Crystal  Symmetry  Case  experiment  Functional  Result
orthorhombic BaAgScTe3  Cmcm, orthorhombic  -  -  HSE06  calculated band gap 1.09 eV
triclinic Bi4Ta2O11  P-1, triclinic  -  -  an optimally tuned hybrid (PBE-based)  tuned share of exact exchange at short range 21.7 %; spread of the Wannier function that it's tuned on 1.19 Å²
hexagonal Hf4AlC2  P6_3/mmc, hexagonal  -  -  r2SCAN, from the optical spectrum  plasma energy of the free electrons 3.83 eV
tetragonal SbTe3  P4/mmm, tetragonal  -  -  r2SCAN+rVV10  formation energy 0.04 eV/atom
wolframite InNbO4  -  (010) surface  -  r²SCAN  surface energy 0.90 J/m2
hexagonal MnPdGe  P-62m, hexagonal  -  volume = 15.17 Å³/atom (diffraction)  r²SCAN  volume 15.4 Å³/atom
monoclinic CuBSeS  Cc, monoclinic  -  -  AMSET without the carriers' screening of phonons (r2SCAN's bands fitted to HSE06's, with spin-orbit coupling)  mobility of electrons at 600 K by AMSET 155 cm²/(V s); peak power factor with electrons at 600 K by AMSET 20.5 μW/(cm K²); Seebeck coefficient with 10¹⁹ electrons per cm³ at 600 K by AMSET -289 μV/K; peak figure of merit with electrons at 600 K for an assumed lattice 0.61; mobility of electrons at 600 K by AMSET along the second-best axis 175 cm²/(V s); rate at which polar phonons scatter electrons in the pure crystal at 600 K 24.4 per ps
chalcopyrite LiInTe2  I-42d, tetragonal  -  -  r²SCAN  lattice thermal conductivity in its best direction at 300 K by the Boltzmann equation in r2SCAN 6.37 W/(m K)
C11b Hf2Cu  -  -  -  r²SCAN  shear modulus 60 GPa; Young's modulus 156 GPa
orthorhombic MoNi2Rh  Pmm2, orthorhombic  -  -  r²SCAN  bulk modulus 264 GPa
tetragonal La4GeS3  I4/mmm, tetragonal  -  -  isotropic Eliashberg theory in r2SCAN  superconducting temperature by isotropic Eliashberg theory in r2SCAN, with any correction for spin-orbit coupling 0.0 K
rock salt MgS  Fm-3m, cubic  -  -  r²SCAN  lattice thermal conductivity along a at 300 K by the Boltzmann equation in r2SCAN 17.02 W/(m K); lattice thermal conductivity along b at 300 K by the Boltzmann equation in r2SCAN 17.02 W/(m K); lattice thermal conductivity along c at 300 K by the Boltzmann equation in r2SCAN 17.02 W/(m K); free path beyond which half of the heat is carried at 300 K by the Boltzmann equation in r2SCAN 18.2 nm; mean lattice thermal conductivity with one isotope of each element at 300 K by the Boltzmann equation in r2SCAN 17.94 W/(m K); share of the heat-carrying phonons' scattering that is by four-phonon collisions at 300 K by the Boltzmann equation in r2SCAN 21.0 %